DFT results

When SrRh2O4 [Pnma] is calculated with r²SCAN, the average volume per atom is 11.5 Å³ per atom.
We ran r²SCAN on CrTlTeO$_{6}$ [#163] and found that its average volume per atom is 12.1 Å³ per atom.
We ran r²SCAN on Ba7Pt5 [C2/m] and found that its average formation energy E$_{f}$ for a vacancy set is 1.09 eV.
When AlGa$_{7}$In$_{2}$As$_{10}$ [#1] is calculated with the study of doping limits (r2SCAN+rVV10, against HSE06's band edges), the p-type doping limit above the VBM is -0.84 eV and the E$_{CBM}$ − E$_{pin}$ for n-type doping is -0.28 eV.
When AgLu$_{7}$Ge$_{4}$O$_{20}$ [#2] is calculated with r²SCAN, the shear modulus is 50 GPa and the Young's modulus E is 126 GPa.
We ran HSE on BaIn2Te2 [R-3m] and found that its calculated band gap is 0.92 eV.
When InLuF$_{6}$ [#11] is calculated with HSE, the calculated minimum direct band gap is 7.03 eV.
We ran HSE on In$_{7}$Cl$_{9}$ [#205] and found that its calculated minimum direct band gap is 2.71 eV.
When Ba$_{2}$RbPO$_{3}$NF [#14] is calculated with HSE, the calculated minimum direct band gap is 4.82 eV and the calculated fundamental gap including spin–orbit effects is 4.82 eV.
When Zr$_{3}$C$_{2}$As$_{2}$ [#164] is calculated with r²SCAN, the calculated band gap is 0.00 eV.
We ran r2SCAN+rVV10 on SiTeS [#14] and found that its K$_{0}$ is 14 GPa.
When the (01-11) surface of Ba23Pb(BO3)8P8 [P3m1] is calculated with r²SCAN (remark: may be polar), the E$_{surf}$ is 0.66 J m-2.
When NiCa$_{2}$F$_{6}$ [#147] is calculated with r2SCAN+U+rVV10, the shear modulus is 52 GPa and the Young's modulus E is 135 GPa.
We ran r2SCAN+U on NiMoO$_{9}$P$_{2}$ [#62] and found that its average volume per atom is 13.0 Å³ per atom.
When Ge$_{7}$Se$_{12}$F$_{4}$ [#81] is calculated with r2SCAN+rVV10, the net spin moment is 0.00 μB per atom.
When MoV$_{7}$Ni$_{8}$Sr$_{2}$Ba$_{2}$O$_{32}$ [#1] is calculated with r2SCAN+U, the formation enthalpy is -2.20 eV atom⁻¹.
When W (Pm-3n) is measured, the band gap is 0 eV (β, a metal, no gap). When β-tungsten is calculated with r²SCAN, the calculated band gap is 0.00 eV.
We ran r²SCAN on Sn$_{8}$Zn$_{8}$Cu$_{15}$NaS$_{32}$ [#81] (temperature: 300) and found that its phonon thermal conductivity along the c axis at 300 K from r2SCAN Boltzmann transport calculations is 5.60 W/(m·K).
We ran r²SCAN on SnPtSb [#198] and found that its net spin moment is 0.00 μB per atom.
When ZnTa2O6 [Pbcn] is calculated with G0W0@r2SCAN (with r2SCAN's spin-orbit coupling added), the smallest direct bandgap in single-shot GW (G₀W₀) with spin–orbit effects is 5.21 eV and the calculated G0W0+SOC direct–fundamental gap difference is 0.00 eV.
In experiments on Co3GdB2 (P6/mmm), the volume is 11.15 Å³/atom (diffraction). We ran r²SCAN on Co$_{3}$GdB$_{2}$ [#191] and found that its average volume per atom is 10.8 Å³ per atom.
When Hf$_{2}$InSc$_{6}$As$_{3}$S$_{9}$ [#164] is calculated with r²SCAN, the calculated minimum direct band gap is 0.80 eV.
When Sc5Ti4N7 [C2/m] is calculated with r²SCAN, the shear modulus is 142 GPa and the Young's modulus E is 342 GPa.
When Ir2GeSi [Pmn21] is calculated with r²SCAN, the net spin moment is 0.00 μB per atom.